Simulation summary

| compound | space group | case | functional | volume [Å³/atom] | experimental value |
|---|---|---|---|---|---|
| Y₂CoIr₂Ni | C2/m, monoclinic | - | HISS | 16.3 | - |
| AISe | Amm2, orthorhombic | - | PBEsol | 27.5 | AgInSe2 (I-42d): volume 27.27 Å³/atom (diffraction) |
| CaIr₂In₂ | I4/mmm, tetragonal | starting from the I4/mmm structure | r2SCAN | 21.7 | - |
| Cs2Cu2Cd2Se3S | Cm | - | HSE06 | 30.2 | - |
| TiV15 | Pm-3m | - | HSE06 | 13.3 | - |
| ordered Cd₀.₅Hg₀.₅O | I4̄2d, tetragonal | - | r2SCAN | 17.2 | Cd0.5Hg0.5O (C2/m): volume 15.04 Å³/atom (diffraction) |
| FeMo₄CoAl₆ | Amm2, orthorhombic | - | PBEsol | 14.1 | - |
| C₈H₁₂ | C2/c, monoclinic | under 2 GPa pressure | r2SCAN+D3(BJ) | 7.1 | C8H12 (C2/c) at ambient pressure: volume 7.89 Å³/atom (133 K, diffraction) |
| Nb3TaMo4 | P4/mmm | - | HSE06 | 16.4 | - |
| KBa₂BiO₅ | Immm, orthorhombic | -0.5% equibiaxial strain in (010) | MACE-MPA-0 (machine-learned potential) | 19.7 | - |
| W₃RuS₄ | P1̄, triclinic | - | MACE-MPA-0 (machine-learned potential) | 16.1 | - |
| GaAlO3 | R3m | - | SCAN | 9.5 | - |